Q: What does r2SCAN meta-GGA give for calcium pyrotantalate (C2)?
A: The cohesive energy is 6.95 eV per atom.

Experimentally, Pb4V2O4(Se2O5)(SeO3)4 (Fdd2) has a = 12.215, b = 25.029, c = 13.015 Å (296 K, diffraction, on the paper's own axes).
Q: What does revPBE give for Pb$_{4}$V$_{2}$O$_{4}$(Se$_{2}$O$_{5}$)(SeO$_{3}$)$_{4}$ (Fdd2) (remark: it relaxed far from the starting structure)?
A: The lattice constant a is 12.611 Å, the lattice constant b is 28.965 Å and the lattice constant c is 14.396 Å.

In experiments on NaAsSe2 (Pbca), a = 5.83, b = 24.27, c = 11.82 Å (diffraction, on the paper's own axes).
Q: What does BLYP give for delta-NaAsSe$_{2}$?
A: The lattice constant a is 6.099 Å, the lattice constant b is 25.981 Å and the lattice constant c is 12.428 Å.

Experimentally, UAl3 (Pm-3m) has a = 4.287 Å (cubic).
Q: What does r2SCAN meta-GGA give for L12 uranium trialuminide?
A: The lattice constant a is 4.288 Å.